DFT results

compound  symmetry  method  remark  result  measured
chalcopyrite silver aluminium sulfide  #122  HSE06+D3  -  volume 20.5 Å³ per atom  volume 20.80 Å³/atom (diffraction)
defect chalcopyrite cadmium indium telluride  -  r2SCAN+D3  -  theoretical band gap 1.38 eV  band gap 1.15 eV (indirect)
layered perovskite distrontium ruthenate  -  revTPSS  -  formation energy -2.14 eV per atom  -
antifluorite sodium sulphide  -  optB86b-vdW  -  elastic constant C33 55.0 GPa; elastic constant C44 18.0 GPa; elastic constant C66 18.0 GPa  C44 21.3 GPa (antifluorite)
manganese sesquioxide  #61  optB88-vdW  -  formation energy -1.89 eV per atom  formation enthalpy -958 kJ/mol (orthorhombic)
boron antimonide  #216  PBE0  -  theoretical band gap 1.87 eV  -
chalcopyrite cadmium tin arsenide  -  optB88-vdW  -  volume 29.1 Å³ per atom  -
omeiite (OsAs2)  #58  B3LYP  -  lattice constant a 5.467 Å; lattice constant b 6.281 Å; lattice constant c 3.087 Å  a = 5.406, b = 6.175, c = 2.994 Å (298 K, diffraction, on the paper's own axes)
LaOs2  P63/mmc  DFT-PBEsol  -  formation energy -0.01 eV per atom  -
rock-salt cesium fluoride  -  r2SCAN-L  -  formation energy -2.75 eV per atom  formation enthalpy -553 kJ/mol (298 K)
OsAl2  I4/mmm  MS2  -  formation energy -0.54 eV per atom  -
wurtzite cadmium selenide  #186  DFT-PBE  -  static dielectric constant 11.6  static permittivity 9.7 (low frequency)
vacancy-ordered double perovskite Rb2SnBr6  Fm-3m  hybrid DFT (HSE06)  -  theoretical band gap 2.56 eV  -
alpha-arsenic tritelluride  -  optB86b-vdW  -  volume 28.6 Å³ per atom  volume 28.45 Å³/atom (diffraction)
rutile manganese(II) fluoride  #136  PBE+D3  D3 may have made this false  isotropic shear modulus 26.7 GPa; isotropic Young's modulus 72.9 GPa; isotropic Poisson's ratio 0.364; elastic constant C11 101 GPa; elastic constant C12 82.8 GPa; elastic constant C13 73.4 GPa  shear modulus 30 GPa (single crystal, Voigt-Reuss-Hill average of measured single-crystal constants), Poisson's ratio 0.349 (rutile, 293 K, Hill average of single-crystal constants, pulse ultrasonic), C11 105 GPa (single crystal, 200 K, ultrasonic velocity), C12 82 GPa (single crystal, 200 K, ultrasonic velocity), C13 72.6 GPa (single crystal, 200 K, ultrasonic velocity)
lead sesquioxide  #14  SCAN  -  lattice constant a 7.587 Å; lattice constant b 5.667 Å; lattice constant c 7.856 Å; cell angle β 113.10 degrees  -